Computed values

With GGA-PBE, we obtain for a two-dimensional structure of ordered Bi2Se1.5Te1.5 (at the lattice parameters of Bi4S3Te3) an average nearest-neighbor distance of 2.970 angstrom, a thickness between the outermost atoms of 7.546 angstrom and a mean first-shell distance at the Se site of 3.008 angstrom.
With SevenNet-l3i5 (machine-learned potential), we obtain for SnO (Pmn21) (remark: doubtful: it includes the strain energy of another functional's geometry) an E_f of -1.19 eV per atom. Measurements on SnO (P4/nmm) find a formation enthalpy of -66.8 kcal/mol, or -1.45 eV/atom (from crystalline Sn).
With DFT-LDA, we obtain for PtPdSi2 (Pmn21) (-2% biaxial strain in the (001) plane) a computed VBM–CBM gap of 0.00 eV.
With HSE06@PBE, we obtain for NaLiTaNbO6 (C2, monoclinic) ((100) biaxial strain, ε = -2%) a computed VBM–CBM gap of 5.86 eV.
Calculations on platinum with GGA-PBE yield a crystallographic density D_x of 20.73 g/cm³, an average nearest-neighbor distance of 2.806 angstrom, an a-axis length of 3.969 angstrom and an average Pt-site bond length (12 nearest neighbors) of 2.806 angstrom. Experiment gives Pt (Fm-3m) a density of 21.37 g/cm³ (298 K) and a = 3.92 Å (fcc).
With MACE-MPA-0 (machine-learned potential), we obtain for Mn2Fe4CdPb (R-3m, rhombohedral) (remark: without LO-TO splitting) a highest-frequency Γ mode without LO–TO splitting of 212 1/cm.
Calculations on Zr2Ta3C5 (R-3m, rhombohedral) with GGA-PBEsol yield a volume of 11.6 A^3/atom.
Calculations on a two-dimensional structure of thorium tritelluride with r²SCAN yield an ionization potential of 5.85 eV.
Calculations on BVO4 (Cmmm, orthorhombic) with GGA-PBEsol yield a crystallographic density D_x of 4.272 g/cm³, an average nearest-neighbor distance of 1.728 angstrom, an a-axis length of 5.933 angstrom, a cell length b of 6.489 angstrom, a lattice parameter c of 2.539 angstrom and an average B-site bond length (6 nearest neighbors) of 1.745 angstrom.
Calculations on Hf2ZrN2 (R-3m) (-2.4% biaxial strain in the (10-10) plane) with PET-OMAD-S (machine-learned potential) yield a volume of 13.4 A^3/atom.
Calculations on Nb2Mo2SSe7 (P3m1) with PBE+rVV10L (remark: doubtful) yield an average DOS within approximately ±0.4 eV of the Fermi level of 0.384 states/eV per atom.
With GGA-PBEsol, we obtain for NaLaHf2O6 (I-42m, tetragonal) a frequency of the lowest Γ-point optical mode (negative values denote imaginary frequencies) of -116.5 1/cm.
Calculations on RhCo (Fd-3m, cubic) with DFT-LDA (remark: doubtful) yield a ΔE vs. R-3m order of 7.780 meV per atom.
With r²SCAN, we obtain for MgMnSi2O6 (C2/c, monoclinic) a computed E_CBM − E_VBM over the mesh k-points only (may exceed the true E_g, taken as 0 if below 0.1 eV) of 2.92 eV.
With PBE+U, we obtain for K2Co3SnF12 (R-3m) an a-axis length of 7.372 angstrom and a lattice parameter c of 19.50 angstrom.
With GGA-PBE, we obtain for a two-dimensional structure of BiSbSe3 an average nearest-neighbor distance of 2.821 angstrom, a thickness between the outermost atoms of 6.988 angstrom, an a-axis length of 4.120 angstrom, a cell length b of 7.182 angstrom and a mean first-shell distance at the Se site of 2.962 angstrom.